Benchmark for C4H10N2O4 (P212121)

Volume: calculated: rVV10 7.898 Å³/atom; SCAN+rVV10 7.538 Å³/atom; HSE06+D3(BJ) 7.838 Å³/atom; MACE-MPA-0+D3(BJ) (machine-learned potential) 8.23 Å³/atom; HSE06+D3 7.78 Å³/atom; DFT-LDA 7.215 Å³/atom; r2SCAN+rVV10 7.685 Å³/atom; PET-MAD-S 1.6+D3(BJ) (machine-learned potential) 7.752 Å³/atom; r2SCAN+D3(BJ) 7.732 Å³/atom; r2SCAN+D3(BJ)-ATM 7.778 Å³/atom | expt.: 8.11 Å³/atom (diffraction)
Band gap: calculated: DFT-LDA 4.70 eV; rVV10 4.65 eV; SCAN+rVV10 5.29 eV; DD-r2SCANH 9.11 eV; HSE06+D3 6.62 eV; r2SCAN+D3(BJ)-ATM 5.28 eV; r2SCAN+rVV10 5.25 eV; EV93 4.82 eV; DD-RSH-CAM 9.68 eV; r2SCAN+D3(BJ) 5.28 eV; optB88-vdW 4.78 eV; HSE06+D3(BJ) 6.62 eV | expt.: 5.1 eV (optical gap, single crystal, UV-vis absorbance and diffuse reflectance edge)